{"formula": "Hf3ZrS2Se6", "case": "neutral Hf vacancy (site 3 of 3) in a sheet, 36-atom cell", "xc": "HSE06", "remark": "doubtful", "electron affinity [eV]": 4.7}
{"formula": "stannite Cu2ZnSnSe4", "xc": "r2SCAN", "lattice constant a [Å]": 5.691, "lattice constant c [Å]": 11.42, "measured": "a = 5.692 Å (polycrystal, powder X-ray diffraction)"}
{"formula": "(100)-oriented Co2PdSi2 surface", "sg": "P4/mbm", "case": "film 13.2 angstroms in thickness", "xc": "r2SCAN", "remark": "doubtful: the cells may be in different spin or electronic states, so their differences needn't come from the stated change", "density of states within about 0.2 eV of the Fermi level [states/eV per atom]": 0.622}
{"formula": "macedonite (PbTiO3)", "case": "substitutional Pt on the Ti site (Pt_Ti), 1 out of 6", "xc": "PBEsol", "substitution energy [eV]": 8.2}
{"formula": "Zr3NbFe4P4", "sg": "Pm", "xc": "r2SCAN", "mean distance from Zr to its 16 nearest neighbours [Å]": 2.917, "mean distance from Nb to its 16 nearest neighbours [Å]": 2.893}
{"formula": "Ba2YZrO6", "sg": "C2/m", "case": "Cl substituting for O (5-fold site), 1 in 18", "xc": "HSE06", "substitution energy [eV]": -1.1}
{"formula": "CaNi4B", "sg": "P6/mmm", "case": "C substituting for B, 1 in 6", "xc": "HSE06", "density of states within about 0.4 eV of the Fermi level [states/eV per atom]": 0.399}
{"formula": "Cr3Pd2", "case": "(110)-oriented film, ca. 8 Å thick, outermost chromium exchanged for vanadium", "xc": "r2SCAN", "calculated band gap [eV]": 0.0}
{"formula": "Ti2MoAl", "case": "(110)-oriented film, ca. 14 Å thick, outermost titanium exchanged for niobium", "xc": "PBEsol", "work function [eV]": 4.9}
{"formula": "Sc3Au2CuZn3", "sg": "P31m", "case": "neutral Sc-on-Au antisite defect (Sc_Au), 27-site supercell", "xc": "PBEsol", "density of states within about 0.4 eV of the Fermi level [states/eV per atom]": 0.703}
{"formula": "Ta4RhSn", "sg": "I422", "xc": "HSE06", "density of states within about 0.4 eV of the Fermi level [states/eV per atom]": 0.641}
{"formula": "Cr2InCl6", "sg": "P-31m", "xc": "PET-OMat-S (machine-learned potential)", "elastic constant C44 [GPa]": 6.15, "Poisson's ratio (Hill average)": 0.331, "longitudinal speed of sound in a polycrystal [km/s]": 3.228, "transverse speed of sound in a polycrystal [km/s]": 1.624, "elastic Debye temperature [K]": 179.9}